Simulation summary

Ca2Al2Ge2Te (R-3m) by r2SCAN → volume per atom 24.7 Å3/atom
Li17Mg18Ni4 (I4/mmm) by PBEsol → volume per atom 18.5 Å3/atom
MnNb3O6 (P6322) by r2SCAN → volume per atom 12.2 Å3/atom [experiment: MnNb3O6 (Immm): volume 11.77 Å³/atom (298 K, diffraction)]
Ba7CuIr8F48 (P1) by r2SCAN → volume per atom 14.3 Å3/atom
silver antimony selenide (R-3m) by r²SCAN+rVV10 → volume per atom 23.4 Å3/atom
HgCdSnGeAs4 (I-4) by r²SCAN+rVV10 → volume per atom 26.5 Å3/atom
AgCuU2V2O12 (P2_1/c) by r2SCAN → volume per atom 17.0 Å3/atom
MgVOsIr (F-43m) by r2SCAN → volume per atom 13.9 Å3/atom
Tc2Si (I4/mmm) by r2SCAN → volume per atom 13.2 Å3/atom
scandium chromate (Fmm2) by r²SCAN+rVV10 → volume per atom 13.2 Å3/atom
β-zinc oxalate by r2SCAN → volume per atom 10.4 Å3/atom
cesium nitrite (P3_121) by r2SCAN → volume per atom 24.3 Å3/atom
stannite-type CuZn2InS4 by HSE06 → volume per atom 20.7 Å3/atom
HgZn3Si21P3 (C2/m) by r²SCAN+rVV10 → volume per atom 21.1 Å3/atom
LiMgMnIn14As16 (Fmm2) by r²SCAN+rVV10 → volume per atom 27.1 Å3/atom
boron phosphide (P4_2/mnm) by r²SCAN+rVV10 → volume per atom 12.3 Å3/atom [experiment: BP (F-43m): volume 11.68 Å³/atom (diffraction)]
Er12Os7 (P-3) by r2SCAN → volume per atom 22.2 Å3/atom
GdHfO2N (Pnma) by r2SCAN → volume per atom 13.1 Å3/atom
Mg2CdS3 (I4/mmm) by r2SCAN → volume per atom 18.6 Å3/atom
In4Ga2O9 (C2/c) by HSE06 → volume per atom 12.1 Å3/atom
HfPt5Al (P4/mmm) by r2SCAN → volume per atom 16.1 Å3/atom
SrSnAs2 (R-3m) by r²SCAN+rVV10 → volume per atom 26.2 Å3/atom
CoMnV5N7 (P3m1), no spin by r2SCAN → volume per atom 8.3 Å3/atom
MgPdAu6 (Fm-3m) by r2SCAN → volume per atom 17.1 Å3/atom